DFT results

GFN1-xTB (tight binding) gives Mo4Se5S3 [Cm] (+1% uniaxial strain along [010], other dimensions held) a m_e* of 0.91 m0.
r2SCAN+D3(BJ)-ATM+SOC gives AlB5N6 [P3m1] an average DOS within approximately ±0.4 eV of the Fermi level of 0.105 states/eV per atom.
DFT-LDA predicts that AgCu₂Sn [Pm, No. 6] (+1.6% uniaxial strain along [010]) has a longest Cu bond length in the first coordination shell of 3.060 Å and a mean lateral strain ε_lat of -0.714 %.
r²SCAN gives B1 lanthanum antimonide (at 1 GPa) (remark: doubtful) an average DOS within approximately ±0.2 eV of the Fermi level of 0.081 states/eV per atom.
PW91 gives Mn₆PtAl₂ [P6̄2m, No. 189] (remark: doubtful) a calculated band gap of 0.00 eV.
rev-vdW-DF2 predicts that W₂MoGe₂Si₄ [Cm, No. 8] (-1.5% uniaxial strain along [010]) has an average DOS within approximately ±0.2 eV of the Fermi level of 0.150 states/eV per atom.
GGA-PBEsol gives Ga3Al2N2Sb3 [Imm2] an average DOS within approximately ±0.2 eV of the Fermi level of 0.154 states/eV per atom.
DFT-LDA gives Mg₃SeTe₂ [P3m1, No. 156] a calculated band gap of 1.61 eV.
PET-OMat-S (machine-learned potential) gives Sc₃Zn [Pm3̄m, No. 221] a bulk elastic modulus of 56 GPa.
r²SCAN gives GaInO₃ [R32, No. 155] an a-axis lattice constant of 5.280 Å, a c of 13.94 Å, a theoretical density of 6.885 g cm⁻³, an average nearest-neighbor distance of 2.031 Å, a min. In–1NN distance of 2.090 Å and a longest In bond length in the first coordination shell of 2.277 Å.
rev-vdW-DF2 gives a nanosheet of Ge₄SSeTe₂ (+1% biaxial strain in its plane) an average nearest-neighbor distance of 2.598 Å, a thickness t measured between outermost atomic centres of 8.704 Å, a min. Ge–1NN distance of 2.417 Å and a longest Ge bond length in the first coordination shell of 2.789 Å.
GGA-PBEsol predicts that LiNbS3 [C2/m] has a calculated E_g^dir of 0.517 eV.
SevenNet-l3i5 (machine-learned potential) predicts that cubic hafnium oxide [Fm3̄m, No. 225] has an energy difference ΔE with respect to the P21/c phase of 84.91 meV atom⁻¹.
PET-OMat-S (machine-learned potential) gives ScGa3C3 [P-6m2] a minimum optical phonon frequency ω_min at the Γ point (imaginary modes negative) of 52.05 cm-1.
DFT-LDA predicts that Pb3C2Ge [I-4m2] has an average DOS within approximately ±0.2 eV of the Fermi level of 0.181 states/eV per atom.
HSE06@PBE predicts that InGa3N4 [Cm] has a calculated band gap of 2.17 eV. Experiment gives In0.25Ga0.75N (alloy, wurtzite, P63mc) a band gap of 2.71 eV (film, spectroscopic ellipsometry).
SevenNet-l3i5+D3(BJ) (machine-learned potential) gives KYF2I2 [R3m] a Hill shear modulus of 11.78 GPa, an aggregate Young's modulus Y (VRH) of 31.26 GPa, an elastic modulus C11 of 50.20 GPa, an elastic modulus C12 of 22.95 GPa, an elastic modulus C13 of 18.35 GPa and an elastic modulus C33 of 51.10 GPa.
EAM (force field) gives PtNi₆Al [P4/mmm, No. 123] a minimum optical phonon frequency ω_min at the Γ point (imaginary modes negative) of 113.0 cm-1.
GGA-PBEsol gives LaScAl₂O₆ [P3̄m1, No. 164] a calculated E_g^dir of 3.890 eV.
GGA-PBEsol gives Sc₂GaAlN₄ [Pmm2, No. 25] a m_e* of 0.80 m0.
GGA-PBE gives TaNb2P3 [P-3m1] an average DOS within approximately ±0.2 eV of the Fermi level of 0.728 states/eV per atom.
MACE-MPA-0+D3(BJ) (machine-learned potential) gives CdZnSc₄O₈ [F4̄3m, No. 216] a bulk elastic modulus of 156 GPa.
GGA-PBE predicts that TlCu4Se3 [P4/mmm] (-1% uniaxial strain along [001]) has an average DOS within approximately ±0.2 eV of the Fermi level of 0.345 states/eV per atom.
rev-vdW-DF2 predicts that Sn₂Si₄C₅Ge [P3m1, No. 156] (-1% biaxial strain in the (0001) plane) has a strain along the (0001) plane normal of 0.169 %.
MS2 gives GaAlSb2 [Pmc21] (remark: doubtful: it includes the strain energy of another functional's geometry) a formation energy from the elements of -0.16 eV atom⁻¹.
HSE06@PBE gives InB₃N₃P [Pmm2, No. 25] (remark: doubtful: the step to a band edge, which was taken from another method's bands, may not hold here) a calculated E_g^dir of 1.531 eV.
r²SCAN gives Si₆GeC₅ [P31m, No. 157] (-1.5% uniaxial strain along [11-20]) a volume per atom of 11.6 Å3/atom.
GGA-PBE gives magnesium niobate (MgNb₂O₆) [Cmmm, No. 65] a volume per atom of 11.7 Å3/atom. When MgNb2O6 (Pbcn) is measured, the volume is 11.31 Å³/atom (diffraction).
GGA-PBEsol gives SrCu₂Ga [R3̄m, No. 166] (+0.5% uniaxial strain along [0001]) an average DOS within approximately ±0.2 eV of the Fermi level of 0.480 states/eV per atom, an average v_F of 6.229 10⁵ m/s, a strain energy of 0.112 meV atom⁻¹ and an axial stress under uniaxial loading (tensile positive) of 0.450 GPa.
GGA-PBEsol predicts that ordered Ni₂Ge₀.₅Si₀.₅ [P6̄m2, No. 187] (at 7.5 GPa) has an a-axis lattice constant of 3.885 Å, a c of 4.901 Å, a theoretical density of 8.695 g cm⁻³, an average nearest-neighbor distance of 2.299 Å, a min. Ge–1NN distance of 2.243 Å and a longest Ge bond length in the first coordination shell of 2.565 Å.
DFT-LDA gives HfGeO4 [P4/nbm] (remark: doubtful: it includes the strain energy of another functional's geometry) a formation energy from the elements of -2.94 eV atom⁻¹.
GGA-PBE gives VMoC₂ [R3̄m, No. 166] (at 9 GPa) an a-axis lattice constant of 2.992 Å, a c of 14.68 Å, a theoretical density of 7.484 g cm⁻³, an average nearest-neighbor distance of 2.100 Å and an average nearest-neighbor distance at the 6-coordinate V site of 2.082 Å.